Computed values

Formula  Space group  Theory  Remark  net magnetic moment μ [Bohr magnetons per atom]  expt.
pyrochlore Os2KO6  -  HSE06  -  0.0  -
magnesium nickel carbide MgNi3C  Pm-3m, No. 221  r2SCAN  -  0.1  -
FeBr2  P-3m1  PBE  in its own antiferromagnetic order  0.0  saturation moment per atom 1.416 μB (in a saturating field, 4.2 K, magnetization above the metamagnetic transition at 3.15 T)
KYbW2O8  C2/c  optB88-vdW  -  0.1  -